Ca2RuIrO6 (space group C2/m) | PET-OMat-S (machine-learned potential) | volume 12 Å³/atom
MnPt2Sb (space group I4/mmm) | OFR2 | volume 16 Å³/atom
SnGe5SeTe5 (space group Cm) | PET-OMAD-S (machine-learned potential) | volume 26 Å³/atom
PdCu₂Sn₄ intermetallic (space group R3̄m, rhombohedral) | r2SCAN | volume 20 Å³/atom
CCr₄Cu₂N (space group Pmm2, orthorhombic) | PBEsol | volume 10 Å³/atom
C₄OS₅ (space group Pc, monoclinic), at a pressure of 4 GPa | PET-MAD-S 1.6+D3(BJ) (machine-learned potential) | volume 15 Å³/atom; vs experiment: C4OS5 (Pc) at ambient pressure: volume = 18.66 Å³/atom (294 K, diffraction)
AgAsIn₂Se₂ (space group I4̄m2, tetragonal) | WC | volume 28 Å³/atom
Fe₅Co₂Ni intermetallic (space group F222, orthorhombic) | MACE-MPA-0 (machine-learned potential) | volume 12 Å³/atom
BiTe (bismuth telluride) (space group Fm3̄m, cubic) | r2SCAN | volume 34 Å³/atom; vs experiment: volume = 33.85 Å³/atom (diffraction)
Co₈Pt intermetallic (space group I4/mmm, tetragonal) | MEAM (force field) | volume 12 Å³/atom
Sc2Te3 (space group Fddd), +0.5% biaxial strain in the (100) plane | HSE06 | volume 30 Å³/atom; vs experiment: unstrained Sc2Te3 (Fddd): volume = 29.41 Å³/atom (298 K, diffraction)
PtFeCo₆ intermetallic (space group Cmmm, orthorhombic) | optPBE-vdW | volume 12 Å³/atom
S₂Se₄Ti₃ (space group P3m1, trigonal) | r2SCAN+D3(BJ) | volume 21 Å³/atom
Zr₅Si₄ (zirconium silicide) (space group R3̄m, rhombohedral), +1.5% (0001) biaxial strain | SG4 | volume 20 Å³/atom
FeOP (space group P2₁/c, monoclinic) | r2SCAN | volume 11 Å³/atom
Zr₂IrRu₃ intermetallic (space group R3̄m, rhombohedral) | r2SCAN | volume 17 Å³/atom